Compound; Space group; Case; measured; Theory; Remark; Result
YCu4Al2; I4/mmm; -; -; PET-OMat-S (machine-learned potential); -; "modulus of rigidity (Hill average) 55.27 GPa; aggregate Young's modulus Y (VRH) 141.2 GPa; second-order elastic constant C11 193.5 GPa; second-order elastic constant C12 75.85 GPa; second-order elastic constant C13 48.13 GPa; second-order elastic constant C33 222.1 GPa"
O5Sc2Sr3Te; P4/mmm; -; -; evGW0@PBEsol; -; "computed Eg (direct) 3.830 eV; median optical transition energy E_med 7.850 eV"
AlCuTa2; I4/mmm; -; -; DFT-LDA; -; wavenumber of the lowest-lying optical phonon at the Brillouin zone centre (negative if imaginary) 117.3 cm-1
Al4Fe5Si; P4/mmm; -; -; PET-OMat-S (machine-learned potential); -; "modulus of rigidity (Hill average) 94.29 GPa; aggregate Young's modulus Y (VRH) 240.0 GPa; second-order elastic constant C11 252.9 GPa; second-order elastic constant C12 144.5 GPa; second-order elastic constant C13 134.7 GPa; second-order elastic constant C33 250.6 GPa"
CsMgI3; P63/mmc; -; -; PET-OMAD-S+D3(BJ) (machine-learned potential); -; atomic volume 36.3 A^3/atom
L11 PdAg; R-3m; -; -; DFT (r2SCAN); -; atomic volume 16.1 A^3/atom
cubic perovskite Cl3CsYb; Pm-3m; -; -; DFT (PBEsol); -; ε(0) 9.4
zinc aluminate spinel; -; -; -; hybrid DFT (HSE06); -; computed Eg (direct) 5.992 eV
Sc3Rh3Ge2Si; P-62m; -; -; MACE-MPA-0 (machine-learned potential); -; ΔHf -1.08 eV per atom
chalcopyrite CdSnAs2; I-42d; +1.6% biaxial strain in the (110) plane; -; N12; -; atomic volume 28.6 A^3/atom
Ag2Au2Al; C2/m; -; -; hybrid DFT (HSE06); -; density of states within about 0.4 eV of the Fermi energy 0.220 states/eV per atom
MoVZr; P3m1; on the lattice of ZrNbMo; -; DFT (PBEsol); -; wavenumber of the lowest-lying optical phonon at the Brillouin zone centre (negative if imaginary) 117.6 cm-1
Mg2HgCd3S3Te3; P31m; -; -; rMGGAC; -; me* 0.21 m₀
LaCuSnS3; P21/m; -; -; DFT (PBEsol); -; me* 1.16 m₀
NbW; Cmme; -; -; HSEsol; doubtful: it includes the strain energy of another functional's geometry; total energy with respect to the Cmmm structure 7.45 meV per atom
ordered BCl1.5I1.5; P-6; -; -; HSE06+BSE; -; "lowest direct exciton binding energy 2.484 eV; lowest bright exciton energy 2.650 eV"
AsGa2InP2; I-4m2; +1.2% biaxial strain in the (001) plane; -; DFT (r2SCAN); -; computed bandgap 1.11 eV
calcite-type gallium orthoborate; -; -1.6% uniaxial strain along [0001]; -; DFT (PBEsol); without LO-TO splitting; top zone-centre optical mode 1232 cm-1
ordered GaSe0.75S0.25; P6_3mc; -; -; TASK; -; computed bandgap 2.25 eV
CaIrRuSn2; I-4m2; -; -; vdW-DF3-opt1; -; atomic volume 21.4 A^3/atom
N2RuTa; Pmm2; -; -; r²SCAN+SOC; -; atomic volume 11.1 A^3/atom
In3NaP2S2; P-4m2; -; -; PET-OMAD-S (machine-learned potential); -; "second-order elastic constant C44 11.28 GPa; Poisson's ratio from the Hill-averaged bulk and shear moduli 0.350; longitudinal wave velocity of the polycrystalline aggregate 4.113 km s⁻¹; aggregate shear-wave velocity VS 1.973 km s⁻¹; Debye temperature (elastic) 222.6 K"
ordered Hf0.5Ti0.5Te2; P2/m; at 1.5 GPa; Hf0.5Ti0.5Te2 (P2/m): c = 6.578 Å (X-ray diffraction, on the paper's own axes); r²SCAN+D3(BJ); -; "a 6.476 Å; length of lattice vector b 3.834 Å; c-axis lattice parameter 6.660 Å; mass per unit volume 7.398 g/cm³; average nearest-neighbour interatomic distance 2.785 Å"
ordered W0.5Mo0.5; Cmmm; -; -; PET-OMAD-S (machine-learned potential); -; atomic volume 15.5 A^3/atom